B3PW91 predicts that Nb_Y in fergusonite yttrium vanadate (1 in every 4 substituted) (remark: doubtful) has a calculated largest energy gap near the Fermi level of 2.146 eV. When undoped YVO4 (zircon, I41/amd) is measured, the band gap is 3.8 eV (single crystal, optical absorption and reflectance).
HSE06 predicts that the (110) surface of PtSi (space group I4/mcm) (11.6 Å film) has a workfunction of 4.26 eV. As measured, PtSi (Pnma) has a work function of 5.4 eV (300 K).
HSE06 gives Ga substituting for In in AgInSSe (space group I212121) (1 in 8) a lattice parameter a of 5.952 Å, a unit-cell edge length b of 6.082 Å, a length of lattice vector c of 11.52 Å, an avg. dopant–NN distance (4 neighbors) of 2.370 Å and a lattice volume change on a per-atom basis of -1.528 %.
DD-r²SCANH gives Sb substituting for P (site 3 of 3) in Ga2Al4P3As3 (space group Cm) (1 in 6) a calculated largest energy gap near the Fermi level of 2.036 eV and a calculated electronic gap between occupied and empty levels of 2.036 eV.
HSE06 predicts that v_O^0 (next to 2 Cd and 4 Mg) in ZnCdMgO3 (space group P2/m) (calculated in a cell of 24 atoms) has a calculated largest energy gap near the Fermi level of 2.167 eV and a calculated electronic gap between occupied and empty levels of 2.167 eV.
r2SCAN predicts that Sn_Se^0 (next to 1 In and 5 Sn) in Sn3InSe4 (space group P4/mmm) (calculated in a cell of 32 atoms) has a mean density of states in a window of roughly ±0.4 eV centred on E_F of 0.263 states/eV per atom.
HSE06 gives InScLi2Te4 (space group Fdd2) a V/N of 26.2 A^3/atom.
MACE-MPA-0 (machine-learned potential) gives Ca_As^0 in Ca3AsP2 (space group P-62m) (36-atom supercell, referenced to the pure elements) a defect formation enthalpy ΔH_f of 3.44 eV.
r²SCAN+SOC gives Bi_Sb in PdSbF6 (space group Fm-3m) (1 in every 4 substituted) a mean density of states in a window of roughly ±0.4 eV centred on E_F of 0.408 states/eV per atom.
rev-vdW-DF2 gives v_Ti^0 (site 1 of 2) in Ti4HfC5 (space group C2/m) (calculated in a cell of 30 atoms) a mean density of states in a window of roughly ±0.4 eV centred on E_F of 0.278 states/eV per atom.
HISS+SOC gives a (10-10)-oriented slab of SnHgCa (thickness of about 8 Å, with substitution of the outermost Hg by Au) a mean density of states in a window of roughly ±0.2 eV centred on E_F of 0.306 states/eV per atom.
LDA predicts that the (100) surface plane of Sc5GeTe4 (space group I4/m) (film 18.2 angstroms in thickness) has a calculated band-gap energy of 0.00 eV.
LAK gives a neutral Cr vacancy (next to 4 Cr and 4 V) in VCr5 (space group Cmmm) (24-atom cell) a mean density of states in a window of roughly ±0.4 eV centred on E_F of 0.653 states/eV per atom.
HSE06 gives the (010) surface plane of Hg2CdS2Se (space group Cmc21) (film 7.3 angstroms in thickness) a surface energy of 0.19 J/m2.
PBEsol predicts that the (101) surface plane of Ru4VHf5 (space group P4/mmm) (film 12.6 angstroms in thickness) (remark: not the ground state; doubtful) has a surface energy of 2.94 J/m2.
LDA predicts that K_Zr in Th3P4-type trizirconium tetranitride (1 in every 12 substituted) (remark: doubtful: it includes the strain energy of another functional's geometry) has a ΔE_sub of 7.01 eV.
PBEsol+D3 gives the (100) surface plane of SnCs2Cl2I2 (space group I4/mmm) (film 11.1 angstroms in thickness) (remark: doubtful: it includes the strain energy of another functional's geometry) a surface energy of 0.25 J/m2.
r2SCAN gives TaCs2F2Br4 (space group C2/m) a V/N of 33.5 A^3/atom.
r2SCAN predicts that a neutral Pt interstitial in BaPt2Zn2 (space group I4/mmm) (25-atom cell) has a largest displacement magnitude among host-lattice atoms of 0.528 Å.
PBEsol predicts that Mo_W in WNb3C4 (space group R-3m) (1 in every 4 substituted) has a ΔE_sub of -0.16 eV.
rev-vdW-DF2 predicts that a 2D form of SnGeSb4Te8 (space group C2/m) (layer number N = 1) has a hole effective mass (harmonic mean over directions) of 0.371 m_e.
HSEsol predicts that a (010)-oriented slab of Co2FeB (thickness of about 10 Å, with substitution of the outermost Co by Pd) (remark: doubtful) has a workfunction of 4.35 eV.
TASK gives Mo_Al in magnesium aluminium oxide spinel (space group Fd-3m) (1 in every 16 substituted) a net magnetic moment of the simulation cell (spin only) of 3.014 Bohr magnetons.
HSE06 predicts that the (100) surface plane of BiIn2Ti5 (space group I4/mmm) (film 8.4 angstroms in thickness) (remark: doubtful: it includes the strain energy of another functional's geometry) has a surface energy of 1.41 J/m2.